## ordered Zr₀.₅Ti₀.₅O₂ (space group P2₁/m), biaxially strained by +0.75% in the (100) plane
PBE results
volume: 11.3 Å³/atom

## HfZrWN₃ (space group P3m1)
SevenNet-l3i5 (machine-learned potential) results
volume: 11.5 Å³/atom

## MgAg₂ (space group Fd3̄m)
vdW-DF results
volume: 20.9 Å³/atom

## W2GeSi3 (space group Cmmm), at 5 GPa
PBEsol results
volume: 13.5 Å³/atom

## CuZn4 (space group C2/m), +3% uniaxial strain along [100]
MACE-MPA-0 (machine-learned potential) results
volume: 14.1 Å³/atom

## Zn₃P₂ (space group Pn3̄m)
PBE+rVV10L results
volume: 18.4 Å³/atom
experimental value: Zn3P2 (P42/nmc): volume 18.59 Å³/atom (diffraction)

## beta-quartz GeO₂
AM05 results
volume: 16.6 Å³/atom
experimental value: GeO2 (P42/mnm): volume 9.23 Å³/atom (diffraction)

## SiGe7 (space group Pmm2)
LDA results
volume: 22.2 Å³/atom

## t-ZrO₂, -0.8% axial strain in the [100] direction
PET-OMAD-S (machine-learned potential) results
volume: 11.1 Å³/atom
experimental value: unstrained ZrO2 (P42/nmc): volume 11.13 Å³/atom (diffraction)

## AgBiO₂ (space group P6₃/mmc)
SevenNet-l3i5 (machine-learned potential) results
volume: 19.0 Å³/atom

## PdCd₃ (space group Pm3̄m), -3% axial strain in the [001] direction
vdW-DF2 results
volume: 21.1 Å³/atom

## rock-salt GeC (space group Fm-3m), -3% biaxial strain in the (001) plane
GFN1-xTB (tight binding) results
volume: 10.2 Å³/atom